First-principles data

Task: estimate the PET-OMAD-S (machine-learned potential) result for VCuAl (space group I4mm, #107) (remark: without LO-TO splitting).
Answer: top zone-centre optical mode 330 cm⁻¹

Q: What does r²SCAN give for L12 Pt3In (space group Pm-3m) (+1.5% uniaxial strain along [111]) (remark: without LO-TO splitting)?
A: The top zone-centre optical mode is 180 cm⁻¹.

Task: estimate the HSEsol result for Na2AuCl (space group Fm-3m, #225) (remark: without LO-TO splitting).
Answer: top zone-centre optical mode 146 cm⁻¹

Q: What does GGA-PBEsol give for ScPd2Zn2 (space group P-3m1, #164) (remark: without LO-TO splitting)?
A: The top zone-centre optical mode is 239 cm⁻¹.

Task: estimate the GGA-PBEsol result for Sc2Y (space group I4/mmm) (remark: without LO-TO splitting).
Answer: top zone-centre optical mode 187 cm⁻¹

Task: estimate the GGA-PBEsol result for ordered Al1.5Ga0.5O3 (space group Pc, #7) (-1% strain applied along the [010] axis) (remark: without LO-TO splitting).
Answer: top zone-centre optical mode 781 cm⁻¹

Q: What does r²SCAN give for ordered Sn0.75Ge0.25O2 (space group P-4m2, #115) (+2% isotropic strain within the (110) plane) (remark: without LO-TO splitting)?
A: The top zone-centre optical mode is 783 cm⁻¹.

Q: What does GGA-PBEsol give for Ag2HgGeTe4 (space group I-4, #82) (-1.5% isotropic strain within the (001) plane) (remark: without LO-TO splitting)?
A: The top zone-centre optical mode is 210 cm⁻¹.

Q: What does HSE06+D3(BJ) give for SiSe2 (space group Ibam, #72) (6 GPa) (remark: without LO-TO splitting)?
A: The top zone-centre optical mode is 537 cm⁻¹.
Measurements on SiSe2 (bulk chain structure of edge-sharing tetrahedra, Ibam) at ambient pressure find a highest zone-centre phonon of 515 cm⁻¹ (Raman).

Task: estimate the GGA-PBEsol result for GeTiO4 (space group Cc, #9) (-1% isotropic strain within the (100) plane) (remark: without LO-TO splitting).
Answer: top zone-centre optical mode 1004 cm⁻¹

Task: estimate the HSE result for CdPbTeO6 (space group P312) (on the lattice of CdSnTeO6) (remark: without LO-TO splitting).
Answer: top zone-centre optical mode 721 cm⁻¹

Task: estimate the PET-OMat-S (machine-learned potential) result for Ca2AuSb (space group P4/mmm) (remark: without LO-TO splitting).
Answer: top zone-centre optical mode 196 cm⁻¹

Q: What does r2SCAN+D3(BJ) give for VF2Cl2 (space group P2/c, #13) (4.5 GPa) (remark: without LO-TO splitting)?
A: The top zone-centre optical mode is 595 cm⁻¹.

Task: estimate the GGA-PBEsol result for YScIn2N4 (space group P4/mmm, #123) (ε_biax = +3.6% in the (001) plane, all other strains zero) (remark: without LO-TO splitting).
Answer: top zone-centre optical mode 486 cm⁻¹

Task: estimate the GGA-PBEsol result for Sr2GaGe (space group Amm2, #38) (remark: without LO-TO splitting).
Answer: top zone-centre optical mode 183 cm⁻¹

Task: estimate the MACE-MPA-0 (machine-learned potential) result for ordered PbGe0.5Sn0.5 (space group Pmm2, #25) (1.5 GPa) (remark: without LO-TO splitting).
Answer: top zone-centre optical mode 195 cm⁻¹